DFT results

Mg4Se3Te in Cm, -1% uniaxial deformation along [010]; DFT-PBEsol; volume 27.7 Å³ per atom
SrBaF2 in R-3m, +3% biaxial (0001) strain at constant perpendicular cell length; PET-MAD-S 1.6 (machine-learned potential) (remark: without LO-TO splitting); highest-frequency Γ mode without LO–TO splitting 268 cm-1
Pd5Si in R32; r2SCAN+SOC; enthalpy of formation -0.26 eV atom⁻¹
cubic LaFeO3 in Pm-3m; HSEsol; volume 11.7 Å³ per atom [expt.: LaFeO3 (Pnma): volume = 12.11 Å³/atom (diffraction)]
WZrS2Se2 in P3m1, -0.8% biaxial strain in the (0001) plane; GFN1-xTB (tight binding) (remark: doubtful: it relaxed to a cell whose proportions differ from the given one's by over 8%); volume 19.8 Å³ per atom
ScAcSeO6 in P312; DFT-PBEsol; elastic tensor component C13 87.22 GPa; elastic tensor component C33 168.8 GPa; elastic tensor component C44 58.09 GPa; ν_H 0.324; polycrystalline longitudinal sound velocity 5.820 km/s; polycrystalline shear wave velocity 2.969 km/s
Ba4CuAuO4Cl2 in C2/m; DFT-PBEsol; enthalpy of formation -2.14 eV atom⁻¹
Ti4C3 in C2/m; DFT-r2SCAN; volume 11.5 Å³ per atom
BaMgAu2Zn2 in P-3m1; DFT-PBEsol; bulk elastic modulus 63 GPa
AlNi3Ti2 in P4/mmm; PET-OMat-S (machine-learned potential); volume 13.1 Å³ per atom
Ca4Pd4ZnHg in C2/m; DFT-PBEsol; density of electronic states g(E) within roughly 0.2 eV on either side of the Fermi level 0.424 states/eV per atom; polycrystalline shear modulus in the Voigt-Reuss-Hill approximation 28.16 GPa; E_VRH 74.59 GPa; ν_H 0.324; polycrystalline longitudinal sound velocity 4.040 km/s; polycrystalline shear wave velocity 2.060 km/s
Sn2VTa in I4mm; DFT-PBEsol; elastic tensor component C13 79.69 GPa; elastic tensor component C33 187.8 GPa; elastic tensor component C44 46.71 GPa; ν_H 0.313; polycrystalline longitudinal sound velocity 4.274 km/s; polycrystalline shear wave velocity 2.229 km/s
Ga3Al2P2N3 in R3m; OFR2; density of electronic states g(E) within roughly 0.2 eV on either side of the Fermi level 0.074 states/eV per atom
Ni2GeO6 in C2/m; DFT (LDA) (remark: doubtful: it includes the strain energy of another functional's geometry); enthalpy of formation -1.27 eV atom⁻¹
TaLi3O4 in C2/m, +2% biaxial (001) strain at constant perpendicular cell length; DFT-r2SCAN; strain energy 5.953 meV/atom; direction-averaged in-plane stress σ_ip (positive for tension) 4.873 GPa
Ag3CuNi in Cm, at 8 gigapascals; PBEsol+DMFT; largest persistent d-electron local moment in the paramagnet 0.257 μB; largest instantaneous d-shell magnetic moment 0.970 μB; m*/m_band 1.659
AlZnPtRu in F-43m; vdW-DF (remark: without LO-TO splitting); highest-frequency Γ mode without LO–TO splitting 277 cm-1
Zr2Pt2Se7Te in P3m1; r2SCAN+rVV10; density of electronic states g(E) within roughly 0.4 eV on either side of the Fermi level 0.177 states/eV per atom
Pd5Mg in Cmmm, (001)-plane biaxial strain: +2.4%; AM05; volume 14.8 Å³ per atom
Li2AuCuTe2 in P-6m2; DFT (LDA); density of electronic states g(E) within roughly 0.2 eV on either side of the Fermi level 0.026 states/eV per atom
Ti2S in P-3m1, in the Zr2S lattice; r2SCAN-L; density of electronic states g(E) within roughly 0.2 eV on either side of the Fermi level 0.652 states/eV per atom
Mg3ZnAg2 in P4/mmm; DFT-HSE06 (remark: without LO-TO splitting); highest-frequency Γ mode without LO–TO splitting 233 cm-1
Pb3Sn2Se2Te3 in R3m; vdW-DF-cx; volume 30.7 Å³ per atom
VHf2CN2 in Imm2; SevenNet-l3i5 (machine-learned potential) (remark: not the ground state); frequency of the lowest Γ-point optical mode (negative values denote imaginary frequencies) 100.7 cm-1
Al2SiS in I-42d, +1% uniaxial strain along [100]; PBE0; calculated E_g 2.40 eV
Cd3MgS2Se2 in Fmm2; DFT-r2SCAN; ε(0) 8.6
Cs2BaSrCl6 in P4/m; ωB97X; maximum phonon frequency at Γ (simulation cell) 235.1 cm-1
NbRu2Pt in P4/mmm, +2.25% shear strain between [100] and [001]; DFT-r2SCAN (remark: without LO-TO splitting); highest-frequency Γ mode without LO–TO splitting 216 cm-1
CsH2N in Cm, (100)-plane biaxial strain: +1%; DFT-r2SCAN; volume 18.9 Å³ per atom
CuAgLa2 in Amm2; MS1; enthalpy of formation -0.22 eV atom⁻¹
Nb3HfN4 in Pmm2; DFT-HSE06; calculated E_g 0.00 eV
Sn4Mg2NaKO10F2 in C2/m; B3LYP; calculated minimum direct band gap 3.871 eV